With PBE0@PBE, we obtain for Ga5AlP6 (P3m1) a theoretical band gap of 2.8 eV.

With MACE-MPA-0 (machine-learned potential), we obtain for Cs2ZrBr3I3 (R3m) (remark: without LO-TO splitting) a highest zone-center phonon frequency of 207 cm⁻¹.

With PET-OMat-S (machine-learned potential), we obtain for MnCoNiGe (F-43m) a formation energy of -0.2 eV per atom.

With PBE, we obtain for hafnium zirconate (No. 115) (-2.25% biaxial strain in the (001) plane) an energy relative to the unstrained cell of 21.09 meV/atom and a mean in-plane stress, positive in tension of -13.21 GPa.

Calculations on magnesium nickel oxide (MgNiO2) (No. 166) (+2.4% biaxial strain in the (0001) plane) with PW91 yield a theoretical band gap of 1.5 eV.

With PBE+D3(BJ), we obtain for Ga4Se3S (No. 187) a formation energy of -0.6 eV per atom.

Calculations on tungsten molybdenum oxide (WMoO6) (No. 99) with PBE yield a lowest optical phonon at the zone centre (negative if imaginary) of -364.4 cm⁻¹.

With PET-OMat-S+D3(BJ) (machine-learned potential), we obtain for Ga3BAs3Sb (No. 8) a lowest optical phonon at the zone centre (negative if imaginary) of 38.61 cm⁻¹.

Calculations on Sn4Ge3 (C2/m) with PBE (remark: doubtful) yield a density of states within about 0.2 eV of the Fermi level of 0.472 states/eV per atom.

With LDA, we obtain for pseudocubic cadmium indium selenide (-0.5% biaxial strain in the (001) plane) a mean electron effective mass of 0.11 electron masses. Experiment gives unstrained CdIn2Se4 (α, P-42m) an electron mass of 0.15 m_e (300 K, thermoelectric power).

With PBEsol, we obtain for HfTiN2 (P4/mmm) (+1.6% uniaxial strain along [110]) a volume of 11 Å³ per atom.

Calculations on RuGeO4 (No. 65) with PBE yield a formation energy of -1.2 eV per atom.

With SevenNet-l3i5 (machine-learned potential), we obtain for CsCl-type RuSi (Pm-3m) a volume of 13 Å³ per atom.

With HSE06@PBE, we obtain for Cs2Pb2Cl3Br3 (Pmmm) (+0.8% uniaxial strain along [010]) a theoretical smallest direct gap of 2.074 eV. Experiment gives unstrained CsPbBr1.5Cl1.5 (alloy, Pnma) a band gap of 2.72 eV.

Calculations on lutetium cadmium germanide (LuCdGe) (No. 186) with AM05 (remark: doubtful) yield a formation energy of -0.4 eV per atom.

With PBEsol, we obtain for the Zr-Ta compound ZrTa2 (No. 139) (-3% uniaxial strain along [001]) a volume of 19 Å³ per atom.

With LDA, we obtain for Hf2ZrGeO8 (No. 38) a density of 8.586 g/cm³, a mean distance to the nearest neighbour of 1.949 Å, a lattice constant a of 3.539 Å, a lattice constant b of 6.829 Å, a lattice constant c of 10.38 Å and a mean distance from the Ge site to its 4 nearest neighbours of 1.892 Å.

Calculations on niobium molybdenum nitride (NbMoN2) (No. 187) with PBEsol yield a density of 8.838 g/cm³, a mean distance to the nearest neighbour of 2.183 Å, a lattice constant a of 2.867 Å, a lattice constant c of 11.45 Å and a mean distance from the Nb site to its 6 nearest neighbours of 2.208 Å.

With PET-OMat-S (machine-learned potential), we obtain for zirconium manganese aluminum arsenide (ZrMn6Al3As3) (No. 187) a shear modulus (Hill average) of 94.56 GPa, a Young's modulus (Hill average) of 230.6 GPa, an elastic constant C11 of 284.9 GPa, an elastic constant C12 of 94.69 GPa, an elastic constant C13 of 49.07 GPa and an elastic constant C33 of 279.7 GPa.

Calculations on Pt7NiGeSi7 (No. 6) (-2.4% uniaxial strain along [010]) with PBE yield a longest distance from Si to its first shell of neighbours of 2.917 Å and a mean transverse strain of 0.886 %.

With PBEsol, we obtain for CdPbSSe (No. 160) (+1% biaxial strain in the (11-20) plane) a mean electron effective mass of 0.21 electron masses.

Calculations on a nanosheet of tin(II) oxide with rSCAN (remark: doubtful: it relaxed to a cell whose proportions differ from the given one's by over 8%) yield an ionization potential of 5.7 eV.

With r2SCAN, we obtain for tin silicide (SnSi11) (No. 21) (-1.5% biaxial strain in the (001) plane) a volume of 16 Å³ per atom.

With optB88-vdW, we obtain for CuSnO2 (P4mm) (-0.5% biaxial strain in the (001) plane) (remark: doubtful) a density of states within about 0.2 eV of the Fermi level of 0.274 states/eV per atom.